Calculated properties

1. Zr2Ti3N5 (R-3m): PET-MAD-S 1.6 (machine-learned potential) average volume per atom 10.6 Å³/atom
2. CdZn (P-6m2): DFT-PBEsol average volume per atom 17.7 Å³/atom
3. ZnGeN2 (R3m), at 5 GPa: DFT-PBEsol average volume per atom 11.2 Å³/atom; vs experiment: ZnGeN2 (Pna21) at ambient pressure: volume 11.40 Å³/atom (diffraction)
4. Hg3Sb2 (Pn-3m): PET-MAD-S 1.6 (machine-learned potential) average volume per atom 32.1 Å³/atom
5. YSc2N3 (I4/mmm): PET-MAD-S 1.6 (machine-learned potential) average volume per atom 12.5 Å³/atom
6. Pt: PET-MAD-S 1.6 (machine-learned potential) average volume per atom 15.4 Å³/atom; vs experiment: volume 15.09 Å³/atom (diffraction)
7. GaAl3As4 (P-4m2): DFT (LDA) average volume per atom 22.3 Å³/atom
8. FeTi2S2Se2 (C2/m): DFT-PBE average volume per atom 16.5 Å³/atom